crystal & symmetry & case & method & remark & result & expt. \\
\hline
Hf3Nb5Ru4 & I4/mmm & - & SevenNet-l3i5 (machine-learned potential) & without LO-TO splitting & highest optical phonon frequency at Γ 166 1/cm & - \\
Cs6OTe2 & Fm-3m & - & DFT-PBEsol & - & volume 40.7 A^3/atom & - \\
ordered Ga0.25Al0.75N & C2/m & under an applied pressure of 8 GPa & TASK & - & computed energy band gap 5.26 eV & Ga0.25Al0.75N (alloy, P63mc): band gap = 5.2 eV (film, doped, 295 K, photoluminescence) \\
Ba3SrNb2O9 & P-3m1 & - & DFT (LDA) & - & volume 15.0 A^3/atom & Ba3SrNb2O9 (P63/mmc): volume = 16.33 Å³/atom (diffraction) \\
AuPSr2 & Fm-3m & - & DFT (LDA) & - & formation energy -0.94 eV per atom & - \\
cubic perovskite BaNbO3 & Pm-3m & - & PET-OMAD-S (machine-learned potential) & - & longitudinal wave velocity of the polycrystalline aggregate 6.635 km s⁻¹; transverse wave speed cT in a polycrystalline solid 3.660 km s⁻¹; θD from the mean sound velocity 508.9 K & - \\
AgGa2Pd2 & P-3m1 & - & LAK & doubtful: it includes the strain energy of another functional's geometry & formation energy -0.26 eV per atom & - \\
ScAlN2 & R-3m & +2% biaxial strain in the (0001) plane & MACE-MPA-0 (machine-learned potential) & - & strain-induced change in total energy 12.93 meV atom⁻¹; average in-plane stress (σxx + σyy)/2 (tensile > 0) 9.996 GPa & - \\